Simulation summary

compound & space group & system & experiment & method & remark & result \\
\hline
Ir$_{11}$Ni & P$\bar{6}$m2 & - & - & PET-OMat-S (machine-learned potential) & without LO-TO splitting & ω$_{max}$(Γ) 244 1/cm \\
2H-CuGaO$_{2}$ & - & - & CuGaO2 (R-3m): volume 11.32 Å³/atom (diffraction) & optB86b-vdW+U & - & V/N 11.1 Å^3/atom \\
AlB$_{3}$N$_{4}$ & Imm2 & under an applied pressure of 4.5 GPa & - & r²SCAN+D3(BJ) & - & computed smallest direct gap 3.706 eV \\
orthorhombic Ge$_{2}$TaZr & Pmm2 & -1.6% uniaxial strain along [010] & - & DFT-PBE & - & computed band-gap energy 0.00 eV \\
ordered Hg$_{0.5}$Mg$_{0.5}$S & P3m1 & -2% uniaxial strain parallel to [0001] & - & DFT-PBE & - & unit-cell edge length a 4.172 Å; c 6.574 Å; D$_{calc}$ 4.843 g/cm³; mean nearest-neighbour (NN) spacing 2.497 Å; minimum first-shell distance around Mg 2.463 Å; distance from magnesium to the furthest atom in its first coordination sphere 2.492 Å \\
Ga$_{3}$AlN$_{2}$Sb$_{2}$ & Cm & - & - & DFT-r2SCAN & - & DOS within ~0.2 eV of E$_{F}$ 0.158 states/eV per atom \\
NbPO$_{5}$ & P4/nmm & (001) in-plane biaxial strain of -3% & - & PET-OMat-S (machine-learned potential) & - & lowest zone-centre optic mode frequency (negative when imaginary) -111.4 1/cm \\
W2Re2SeTe7 & Pm & - & - & rSCAN & doubtful: it includes the strain energy of another functional's geometry & formation energy per atom -0.12 eV per atom \\
In$_{3}$AlP$_{3}$As & P3m1 & +0.75% uniaxial strain parallel to [0001] & - & DFT-r2SCAN & - & mean strain normal to the load axis -0.159 % \\
SnSi3Ge4 & P-4m2 & - & - & PET-MAD-S 1.6 (machine-learned potential) & without LO-TO splitting & ω$_{max}$(Γ) 397 1/cm \\
cubic HgTe & F$\bar{4}$3m & - & shear modulus 14.6 GPa (290 K, Hill average from single-crystal stiffnesses), Young's modulus 39.4 GPa (290 K, Hill average from single-crystal stiffnesses), C11 54.8 GPa (zincblende, 290 K), C12 38.1 GPa (zincblende, 290 K), C44 20.4 GPa (single crystal, 290 K), Poisson's ratio 0.344 (isotropic average of measured elastic constants) & DFT-PBEsol & - & Voigt–Reuss–Hill shear modulus 14.17 GPa; Hill-averaged Young's modulus 38.28 GPa; elastic stiffness c11 53.14 GPa; elastic stiffness c12 37.43 GPa; elastic stiffness c44 21.02 GPa; ν$_{VRH}$ 0.350 \\
HfNb$_{2}$O$_{6}$ & P$\bar{3}$m1 & - & - & DFT-PBEsol & - & V/N 10.2 Å^3/atom \\
MgCl2 & - & sheet & - & DFT-r2SCAN & - & orientationally averaged effective hole mass (harmonic average) 0.991 m_e; average in-plane Young's modulus Y$_{2D}$ 41.07 N/m \\
SnMoTeO$_{8}$ & P3m1 & - & - & DFT-PBE & doubtful & orientationally averaged effective hole mass (harmonic average) 3.467 m_e \\
KI3 & I4/mmm & - & - & PBEsol+D3(BJ) & - & mean Fermi speed 6.649 10⁵ m/s \\
ordered W$_{0.25}$Mo$_{0.75}$S$_{2}$ & P$\bar{6}$m2 & -2.4% (0001) biaxial strain, out-of-plane dimension fixed & - & HSE06@PBE & - & computed smallest direct gap 2.397 eV \\
Pt7GeSi & P3m1 & - & - & DFT-PBE & - & formation energy per atom -0.24 eV per atom \\
Lu$_{4}$Ti$_{3}$O$_{12}$ & R$\bar{3}$ & (0001) in-plane biaxial strain of -1% & - & optB88-vdW & - & electron effective mass 1.47 m_e \\
TiO$_{2}$-II & - & (010) in-plane biaxial strain of +1% & - & DFT-PBE & - & ΔE vs. the undeformed cell 2.293 meV/atom; mean in-plane stress σ$_{∥}$ (positive = tensile) 3.536 GPa \\
vacancy-ordered double perovskite Rb2SnBr6 & Fm-3m & +1% biaxial strain in the (110) plane & - & DFT-PBEsol & doubtful & orientationally averaged effective hole mass (harmonic average) 1.321 m_e \\
ordered W$_{0.25}$Mo$_{0.75}$N & P2/m & - & - & DFT-PBE & - & V/N 10.1 Å^3/atom \\
tetragonal CKPTi$_{2}$ & P4mm & -1.5% biaxial strain in the (110) plane & - & MACE-MPA-0 (machine-learned potential) & - & ΔE vs. the undeformed cell 3.218 meV/atom; mean in-plane stress σ$_{∥}$ (positive = tensile) -1.635 GPa \\
Zr$_{3}$GeO$_{8}$ & C2/m & - & - & PBE0@PBE & - & computed smallest direct gap 4.838 eV \\
MgCdZn2O4 & Pm & - & - & DFT-r2SCAN & - & V/N 12.9 Å^3/atom \\
AgCoO$_{2}$ & R$\bar{3}$m & - & - & DFT-r2SCAN & without LO-TO splitting & ω$_{max}$(Γ) 665 1/cm \\
ZnSnN$_{2}$ & P$\bar{6}$m2 & - & - & rVV10 & - & DOS within ~0.2 eV of E$_{F}$ 0.294 states/eV per atom \\
alpha-Sn & Fd-3m & +0.5% biaxial strain in the (001) plane & - & DFT (LDA) & - & DOS within ~0.2 eV of E$_{F}$ 0.081 states/eV per atom \\
Sr$_{2}$HfTiO$_{6}$ & P4/mmm & - & - & DFT-PBE & - & unit-cell edge length a 5.707 Å; c 4.069 Å; D$_{calc}$ 6.236 g/cm³; mean nearest-neighbour (NN) spacing 2.162 Å; minimum first-shell distance around Hf 2.034 Å; distance from hafnium to the furthest atom in its first coordination sphere 2.074 Å \\
YNbSi4 & I4/mmm & - & - & MACE-MPA-0 (machine-learned potential) & - & V/N 18.8 Å^3/atom \\
Fe$_{2}$HfSi$_{2}$ & Pbcm & - & - & DFT-PBE & - & V/N 13.1 Å^3/atom \\
cubic diamond (C) & - & - & bulk modulus 443 GPa (diamond) & DFT (LDA) & - & compression modulus 466 GPa \\
B3As2Sb & P3m1 & -1.6% uniaxial strain along [0001] & - & DFT-PBE & - & V/N 15.2 Å^3/atom \\